Crystal, Symmetry, Case, Functional, Remark, Result, experimental value
LiLa₂RuO₆ (lithium lanthanum ruthenium oxide), P2₁/c, -1.5% (010) biaxial strain, PBE, -, lattice constant a 5.480 angstrom; unit cell dimension b 5.900 angstrom; c 9.481 angstrom; ρ_calc 6.386 g/cc; average nearest-neighbor distance ⟨dNN⟩ 2.065 angstrom; minimum distance from Ru to its nearest neighbors 1.961 angstrom, "LiLa2RuO6 (P21/c): a = 5.553, b = 5.601 Å (295 K, powder X-ray diffraction, on the paper's own axes)"
Pb₂HfTiO₆ (lead hafnium titanium oxide), P4mm, +2% (001) biaxial strain, PBEsol, -, lattice constant a 5.736 angstrom; c 4.109 angstrom; ρ_calc 9.048 g/cc; average nearest-neighbor distance ⟨dNN⟩ 2.056 angstrom; minimum distance from Ti to its nearest neighbors 1.760 angstrom; distance from titanium to the furthest atom in its first coordination sphere 1.995 angstrom, -
spinel MgGa2O4, Fd-3m, -2% biaxial strain in the (001) plane, GFN1-xTB (tight binding), -, E_strain 2.679 meV atom⁻¹; avg. in-plane stress (+ = tension) -2.018 GPa, -
Ti-Nb-Mo compound Ti₂NbMo₃, Cmmm, -1.2% (001) biaxial strain, PBEsol, -, distance from titanium to the furthest atom in its first coordination sphere 3.135 angstrom; strain along the (001) plane normal 1.345 %, -
CrAlO₂Cl₂, Pmm2, -, HSE06, -, magnetization M 0.50 Bohr magnetons per atom, -
Pt₅Pd₂NiSi₈ (platinum palladium nickel silicide), Pm, [010] axis strained uniaxially by +2.4%, PBE, -, mean density of states in a window of roughly ±0.4 eV centred on EF 0.276 states/eV per atom; E_strain 3.736 meV atom⁻¹; uniaxial stress (tension positive) 3.486 GPa, -
In-Al-Bi compound InAl₂Bi₃, P3m1, -, rVV10, -, mean atomic volume 27.8 Å³/atom, -
Cu₂InAlO₄ (copper indium aluminum oxide), C2/m, +0.5% (010) biaxial strain, PET-OMat-S (machine-learned potential), -, E_strain 0.554 meV atom⁻¹; avg. in-plane stress (+ = tension) 1.502 GPa, -
beta-MoGe₂, I4/mmm, +0.5% (001) biaxial strain, PBE, -, strain along the (001) plane normal -0.235 %, -
K2CaZnF6, P4/mmm, -, HSE06@PBE, -, theoretical band gap 7.16 eV, -
LiTaO3, P4/mbm, -, SCAN, doubtful: it includes the strain energy of another functional's geometry, ΔE relative to R3c 111.5 meV atom⁻¹, -
RuPtInSb, Cm, -1.2% biaxial strain in the (001) plane, r2SCAN, -, mean density of states in a window of roughly ±0.2 eV centred on EF 0.407 states/eV per atom; E_strain 4.505 meV atom⁻¹; avg. in-plane stress (+ = tension) -3.161 GPa, -
CoGeH3, Cmcm, at 4 GPa, r2SCAN+rVV10, -, mean atomic volume 8.0 Å³/atom, -
ZrTiO₄ (zirconium titanium oxide), Cm, +1.2% (010) biaxial strain, PBEsol, -, lattice constant a 12.84 angstrom; unit cell dimension b 3.822 angstrom; c 6.865 angstrom; ρ_calc 4.182 g/cc; average nearest-neighbor distance ⟨dNN⟩ 1.915 angstrom; minimum distance from Ti to its nearest neighbors 1.785 angstrom, "unstrained ZrTiO4 (orthorhombic, Pbcn): density = 5.15 g/cm³ (theoretical density from unit cell)"
NbWZrS₆ (niobium tungsten zirconium sulfide), -, "free-standing 2D crystal, same cell size and shape as NbWReS₆", PBE, -, workfunction 5.85 eV, -
NiZnO2, P1, -, r2SCAN+rVV10, doubtful, reciprocal of the direction-averaged inverse hole effective mass 0.759 m₀, -